According to vdW-DF-cx, ScSb₃Se₄Te₂ (space group Pm, no. 6) has a calculated bandgap of 0.4 eV.
At the HSE06 level, BSi2P (space group I-42d) (on the lattice of BSi2As) shows a calculated bandgap of 1.1 eV.
At the PBEsol level, intermetallic LiCaRuGa₃ (space group R3m, no. 160) (biaxially strained by +0.75% in the (0001) plane) shows a calculated bandgap of 0.0 eV.
According to HISS, Ga₂AlPSb₂ (space group P3m1, no. 156) (biaxially strained by -2% in the (10-10) plane) (remark: doubtful) has a calculated bandgap of 0.3 eV.
At the DSH+SOC level, NaAgHgGeSSe₃ (space group P1, no. 1) (biaxially strained by -1% in the (010) plane) shows a calculated bandgap of 1.6 eV.
According to HSE06, the beryllium magnesium telluride BeMg₃Te₄ (space group Cm, no. 8) has a calculated bandgap of 3.1 eV.
At the MS0 level, Hg2Zn3S5 (space group R3m) (-1% uniaxial strain along [11-20]) shows a calculated bandgap of 0.9 eV.
At the HSE06 level, In4AlBi5 (space group I-4) shows a calculated bandgap of 0.0 eV.
At the r2SCAN+D3(BJ)-ATM level, intermetallic Y₆Zn₃AlGa₂ (space group Immm, no. 71) (uniaxial ε_[001] = +3.6%, ε⊥ = 0) shows a calculated bandgap of 0.0 eV.
At the evGW0@r2SCAN level, the lithium thallium oxide Li₅TlO₄ (space group P2/m, no. 10) shows a calculated bandgap of 4.0 eV.
According to PBEsol, LiMgHgBi (space group F-43m) has a calculated bandgap of 0.0 eV.
According to PBEsol, the copper cadmium gallium sulfide CuCdGaS₃ (space group Cm, no. 8) has a calculated bandgap of 0.2 eV.
According to HSE06, Ag2CdSiS4 (space group Pmn21) (+1.6% biaxial strain in the (010) plane) has a calculated bandgap of 2.2 eV. Experiment gives unstrained Ag2CdSiS4 (Pmn21) a band gap of 2.56 eV (powder, diffuse reflectance).
At the HSE06 level, RbHgBiBr₃Cl₃ (space group P1, no. 1) shows a calculated bandgap of 3.8 eV.
According to r2SCAN, ordered Ga₀.₆Al₀.₄As₀.₆P₀.₄ (space group Cm, no. 8) (strained +1.5% in shear between [001] and [010]) has a calculated bandgap of 1.7 eV.
According to HISS, intermetallic LaNiZn (space group P4/nmm, no. 129) (with the lattice vectors of LaNiAl) has a calculated bandgap of 0.0 eV.